First-principles data

Calculations on Al4SnFe7 (P-3m1) (same cell size and shape as Fe7GaAl4) with r2SCAN meta-GGA yield a total magnetic moment per atom of 1.33 μB/atom. Calculations on ZrCuAl (Imma) with HSE06 hybrid DFT yield a density of electronic states g(E) within roughly 0.2 eV on either side of the Fermi level of 0.400 states/eV per atom, a spin polarization P close to the Fermi level of 0.82 %, a Voigt–Reuss–Hill shear modulus of 78.91 GPa, a modulus of elasticity (Hill average) of 194.4 GPa, a maximum atom-resolved spin moment of 0.801 μ_B and an isotropic Poisson ratio (VRH) of 0.232. With SevenNet-l3i5 (machine-learned potential), we obtain for HfTe5 (Cmcm) (remark: doubtful: it includes the strain energy of another functional's geometry) a ΔH_f of -0.46 eV per atom. Calculations on YbFCl (P4/nmm) with r2SCAN meta-GGA (remark: doubtful) yield a hole conductivity effective mass (directional harmonic mean) of 2.318 mₑ. Calculations on Re3TaTi (Fmm2) (ε_biax = -1.2% in the (001) plane) with PET-MAD-S 1.6 (machine-learned potential) yield a strain energy per atom of 4.599 meV per atom and a mean in-plane normal stress in the tension-positive convention of -4.140 GPa. With DFT-LDA, we obtain for B19 RhMo (uniaxial strain ∥ [100]: +2.4%) a density of electronic states g(E) within roughly 0.2 eV on either side of the Fermi level of 0.784 states/eV per atom and a ⟨v_F⟩ of 5.177 10⁵ m/s. Calculations on Cu2NiIr3 (P4mm) (same cell size and shape as Co3NiCu2) with PBEsol+SOC yield a calculated electronic band gap of 0.00 eV. With PBEsol+DMFT, we obtain for FeS2I (C2/m) a calculated electronic band gap of 0.00 eV. Calculations on pyrite-type PtN2 (ε_biax = -1.6% in the (001) plane) with WC (remark: doubtful) yield an electron effective mass of 0.56 mₑ. With PET-OMat-S (machine-learned potential), we obtain for SrEu4Ag5 (P4/mmm) a ΔH_f of -0.32 eV per atom. Calculations on rutile RuO2 (ε_biax = +0.5% in the (110) plane) with MS-B86bl yield a cell volume per atom of 10.7 Å³ per atom. Experimentally, unstrained RuO2 (P42/mnm) has a volume of 10.46 Å³/atom (diffraction). Calculations on Ga2SrP2 (P63/mmc) with DFT (PBEsol) yield a bulk modulus B of 66 GPa. Calculations on C10H22MnN4O16P4 (P-1) with rVV10 (remark: without LO-TO splitting) yield a highest optical phonon frequency at Γ of 3519 cm^-1. Calculations on langasite-type SnGa5La3O14 with r2SCANh yield a calculated electronic band gap of 4.97 eV. Measurements on it find a band gap of 4.6 eV (UV-vis absorption edge). With optPBE-vdW, we obtain for PbRbIBr2 (Cmc21) a calculated electronic band gap of 2.76 eV. Calculations on TaFeSr2O6 (P4/mmm) with vdW-DF-cx yield a ΔH_f of -2.99 eV per atom. With HSE03, we obtain for AuMo2Se4 (Fd-3m) (remark: not the ground state) a total magnetic moment per atom of 0.72 μB/atom. Calculations on wurtzite MgS (P63mc) with DFT-LDA yield a Voigt–Reuss–Hill shear modulus of 16.82 GPa, a modulus of elasticity (Hill average) of 46.09 GPa, a C11 of 85.54 GPa, a C12 of 52.70 GPa and a C13 of 46.77 GPa. Calculations on InAu2BS4 (I-4) with DFT (PBEsol) yield a density of electronic states g(E) within roughly 0.2 eV on either side of the Fermi level of 0.051 states/eV per atom. Calculations on arsenopyrite-type RhSb2 with DFT (PBEsol) (remark: doubtful: it includes the strain energy of another functional's geometry) yield a ΔH_f of -0.41 eV per atom. Calculations on ZnRb2GeSe4 (I-42m) with r2SCAN meta-GGA yield a calculated electronic band gap of 2.11 eV. With r2SCAN meta-GGA, we obtain for Zr2V2C3N (R-3m) a ΔH_f of -0.98 eV per atom. With DFT (PBEsol), we obtain for Pt2ZrY (P4/mmm) a density of electronic states g(E) within roughly 0.2 eV on either side of the Fermi level of 0.876 states/eV per atom, a ⟨v_F⟩ of 4.546 10⁵ m/s, a Voigt–Reuss–Hill shear modulus of 36.33 GPa, a modulus of elasticity (Hill average) of 100.1 GPa, a C11 of 183.0 GPa and a C12 of 118.8 GPa. With PET-MAD-S 1.6 (machine-learned potential), we obtain for BeCu2TiTe4 (I-4) a cell volume per atom of 26.1 Å³ per atom.